Computed values

Crystal & Symmetry & System & Theory & Remark & Result & experiment \\
\hline
rock-salt silver monochloride & - & pressurized to 4 GPa & LDA & without LO-TO splitting & top zone-centre optical mode 155 cm-1 & AgCl (Fm-3m) at ambient pressure: highest zone-centre phonon = 119 cm⁻¹ (25 K, far-infrared reflection) \\
CuAu-type LiBi & - & - & PBE & - & volume 24.0 Å³ per atom & - \\
CSi$_7$ & #156 & - & PET-OMAD-S (machine-learned potential) & without LO-TO splitting & top zone-centre optical mode 714 cm-1 & - \\
scandium indium nitride ScInN$_2$ & #156 & -1% isotropic strain within the (0001) plane & PET-MAD-S 1.6 (machine-learned potential) & - & total energy per atom referenced to zero strain 1.741 meV atom⁻¹; avg. in-plane stress (+ = tension) -1.914 GPa & - \\
indium gallium phosphide InGaP$_2$ & #156 & uniaxial [0001] strain of +2.4% & PBEsol & - & isotropic shear modulus μ (Hill approximation) 39.44 GPa; polycrystalline Young's modulus (Hill) 99.17 GPa; elastic stiffness coefficient c$_{11}$ 125.3 GPa; elastic stiffness coefficient c$_{12}$ 45.35 GPa; elastic stiffness coefficient c$_{13}$ 30.50 GPa & - \\
GaB$_2$N$_2$P & #156 & - & LAK & - & directionally averaged hole effective mass (harmonic mean) 0.360 mₑ & - \\
In$_3$BP$_4$ & #215 & - & PBEsol & doubtful & mean high-frequency relative permittivity 13.43; isotropically averaged refractive index n(λ → ∞) 3.664 & - \\
magnesium germanium nitride (MgGeN$_2$) & #156 & - & SevenNet-l3i5 (machine-learned potential) & without LO-TO splitting & top zone-centre optical mode 778 cm-1 & - \\